Calculated properties

1. MgSiO<sub>3</sub> post-perovskite, uniaxial strain ε = +1% along [010]: WC atomic volume 8.3 Å³ per atom [measured: unstrained MgSiO3 (Pbca): volume 10.42 Å³/atom (diffraction)]
2. monoclinic ScInNa<sub>2</sub>SeS<sub>3</sub> in Pm, no. 6: AM05 atomic volume 21.4 Å³ per atom
3. tetragonal Ir-Ni-Cu compound IrNiCu<sub>4</sub> in P4/mmm, no. 123: HSE06 hybrid DFT atomic volume 12.1 Å³ per atom
4. Tl2SCl4IBr in I4mm: MACE-MPA-0 (machine-learned potential) atomic volume 32.0 Å³ per atom
5. orthorhombic CdSiPBi in I2<sub>1</sub>2<sub>1</sub>2<sub>1</sub>, no. 24, uniaxial strain ε = -1.2% along [010]: CAM-B3LYP atomic volume 26.6 Å³ per atom
6. La6Sb3Se2S in C2/m: r2SCAN+SOC atomic volume 31.6 Å³ per atom
7. BaCa4Te5 in C2/m: r2SCAN meta-GGA atomic volume 34.7 Å³ per atom
8. GaIn3As3Sb in P3m1: HSE06 hybrid DFT atomic volume 28.7 Å³ per atom
9. monoclinic Sc-Pd-Au compound ScPdAu<sub>4</sub> in C2/m, no. 12: r2SCAN meta-GGA atomic volume 17.2 Å³ per atom
10. tetragonal Zr-Pd-Au compound ZrPd<sub>2</sub>Au in I4/mmm, no. 139, at 5 GPa: EAM (force field) atomic volume 17.3 Å³ per atom
11. B4P3Sb in P3m1: HSE12s atomic volume 13.0 Å³ per atom
12. orthorhombic ordered W<sub>0.5</sub>Mo<sub>0.5</sub>Pt in Pmm2, no. 25: EAM (force field) atomic volume 16.4 Å³ per atom
13. monoclinic Mn-Fe-Pd-Co compound Mn<sub>2</sub>Fe<sub>2</sub>PdCo in P2/m, no. 10: r2SCAN meta-GGA atomic volume 13.3 Å³ per atom
14. tetragonal ordered Hf<sub>1.5</sub>Ti<sub>0.5</sub>Pd in P4mm, no. 99: r2SCAN+rVV10 atomic volume 18.2 Å³ per atom
15. CsRbK2I4 in P2/m, at 2 GPa: r2SCAN meta-GGA atomic volume 43.6 Å³ per atom
16. monoclinic Zn<sub>2</sub>HgCd<sub>3</sub>Te<sub>5</sub>Se in Cm, no. 8: HSE06 hybrid DFT atomic volume 32.0 Å³ per atom
17. monoclinic niobium vanadium nitride Nb<sub>2</sub>V<sub>4</sub>N<sub>3</sub> in C2, no. 5: PET-OMat-S (machine-learned potential) atomic volume 11.7 Å³ per atom
18. tetragonal K<sub>3</sub>OCl in P4/mbm, no. 127: WC atomic volume 26.5 Å³ per atom
19. AuIn2 in Fm-3m: MS1 atomic volume 23.3 Å³ per atom [measured: volume 22.91 Å³/atom (diffraction)]
20. trigonal Y-Au-Ag-Ga compound YAu<sub>2</sub>AgGa<sub>2</sub> in P-3m1, no. 164: r2SCAN+D3(BJ)+SOC atomic volume 18.5 Å³ per atom
21. rhombohedral Ge<sub>3</sub>Pb<sub>6</sub>C in R3m, no. 160: PET-OMAD-S (machine-learned potential) atomic volume 30.7 Å³ per atom
22. tetragonal Cu<sub>3</sub>BS<sub>4</sub> in I-42m, no. 121: r2SCAN+D3(BJ)-ATM+SOC atomic volume 15.5 Å³ per atom
23. monoclinic sodium gold barium selenide NaAuBaSe<sub>2</sub> in P2/c, no. 13: r2SCAN meta-GGA atomic volume 30.0 Å³ per atom
24. ZrS2 in I4/m: PET-OMat-S (machine-learned potential) atomic volume 27.3 Å³ per atom
25. ZnCdO2 in P4/mmm: MACE-MPA-0 (machine-learned potential) atomic volume 12.1 Å³ per atom
26. rhombohedral Ba-Au compound BaAu<sub>3</sub> in R-3m, no. 166: SOGGA11 atomic volume 27.5 Å³ per atom
27. tetragonal cesium lead fluoride CsPb<sub>2</sub>F<sub>5</sub> in I4/mmm, no. 139: r2SCAN+rVV10+SOC atomic volume 18.5 Å³ per atom
28. cubic lithium scandium nickel silicide LiScNiSi in F-43m, no. 216, +2.4% (001) biaxial strain: DFT (PBEsol) atomic volume 13.4 Å³ per atom
29. tetragonal ordered BeZn<sub>0.5</sub>Cd<sub>0.5</sub>Se<sub>2</sub> in I-4, no. 82: r2SCAN+D4 atomic volume 20.7 Å³ per atom
30. L10 PtCo, uniaxial strain ε = +2% along [001]: DFT (PBEsol) atomic volume 13.1 Å³ per atom [measured: unstrained PtCo (P4/mmm): volume 13.34 Å³/atom (diffraction)]
31. Pd3Ge in Pm-3m: DFT (PBEsol) atomic volume 14.5 Å³ per atom
32. tetragonal Cs<sub>2</sub>TeO<sub>4</sub> in I4/mmm, no. 139: DFT (PBEsol) atomic volume 18.0 Å³ per atom